Simulation summary

formula  space group  case  method  remark  volume per atom [Å3/atom]  observed
Co2GaAl  P4/mmm  -  r2SCAN+rVV10  -  11.3  -
CsGaH₄  F-43m  -  SCAN0  -  20.0  -
ZnSb₂S  R3m  -  PBEsol+D3  -  25.7  -
CuRh₂  P-3m1  -  PBEsol  -  12.9  -
AgGaTe2  I-42d  -  rev-vdW-DF2  -  31.8  volume 29.51 Å³/atom (diffraction)
Y₄AuZn  P4/mmm  -  WC  -  25.0  -
NaLi₂S₉  Imm2  -  LDA  -  18.5  -
TaNbSi2C4  P3m1  -1.5% biaxial strain in the (10-10) plane  HSE06  -  11.9  -
ordered Sn₀.₅Ge₁.₅C₃  I-4m2  -  PBEsol  -  11.3  -
ordered In₀.₅Ga₀.₅Sb  P3m1  -  PET-OMAD-S (machine-learned potential)  -  31.5  -
KLu2NbO6  R3  -  MACE-MPA-0 (machine-learned potential)  -  14.4  -
Cd₂MnTe₃  P6₃mc  -  SOGGA  not the ground state  32.6  -